Simulation summary

With DFT-r2SCAN, we obtain for a La atom occupying a Ba lattice site (La_Ba) in Ba₂H₃NO₆ [P6̄2m, No. 189] (sublattice concentration 1/4) a cell spin magnetic moment of 1 μB and a largest local magnetic moment (spin contribution) of 0.255 μB. With HSE06@PBE, we obtain for a sheet of WSSe [Cm] (3 layers) a calculated VBM–CBM gap of 1.56 eV. When WSSe (P3m1) is measured, the optical gap is 1.9 eV (film, 1 layer, 0 K, photoluminescence). With PBE+D3(BJ), we obtain for InGa3Se3S [P3m1] a C13 of 10.60 GPa, a C33 of 37.72 GPa and a C44 of 9.20 GPa. Calculations on a neutral native P interstitial (Pᵢ) in GaAl₅P₆ [C222, No. 21] (relative to the pure elements, supercell of 24 atoms) with r2SCAN+D3(BJ) (remark: doubtful: it includes the strain energy of another functional's geometry) yield an energy of formation of 3.39 eV. With DFT-PBEsol, we obtain for the (010) facet of ordered FeGe₀.₅Si₀.₅ [Pmn2₁, No. 31] (5.5 Å slab) a mean NN distance of 2.373 Å, a vertical distance between the film's topmost and bottommost nuclei of 4.864 Å and a smallest interatomic separation of 2.298 Å. With PET-MAD-S 1.6 (machine-learned potential), we obtain for InGaAlP₃ [P3m1, No. 156] (remark: without LO-TO splitting) a highest Γ-point phonon frequency of 433 cm-1. With DFT-PBE, we obtain for PtPdAuIn [Pmm2, No. 25] a formation energy per atom of -0.31 eV/atom. Calculations on Al4AsP3 [P-43m] with MACE-MPA-0+D3(BJ) (machine-learned potential) yield a speed of sound (longitudinal, polycrystalline) of 7.531 km s⁻¹, an isotropic aggregate VS of 3.912 km s⁻¹ and a Debye characteristic temperature from elastic data of 474.5 K. Calculations on a 2D form of InCr₃O₄Cl₄ [Pmm2, No. 25] (1-layer) with rVV10 (remark: doubtful) yield an electron affinity χ of 4.79 eV. With DFT-PBEsol, we obtain for a Mn atom occupying a Cu lattice site (Mn_Cu) in Hf₂AuCuSi₄ [P4̄m2, No. 115] (sublattice concentration 1/4) (remark: doubtful) a ΔE_sub of 0.64 eV. Calculations on the (110) surface of beta-cristobalite SiO2 [I-42d] (10.6 Å film) with DFT-PBE yield an electron affinity χ of 3.98 eV. As measured, SiO2 (amorphous) has an electron affinity of 0.9 eV (298 K). With DFT-PBE, we obtain for ZrTaC2 [P4/mmm] a unit cell dimension a of 3.245 Å, a cell length c of 4.562 Å, a crystallographic density Dx of 10.24 g cm⁻³, a mean NN distance of 2.281 Å and a smallest interatomic separation of 2.281 Å.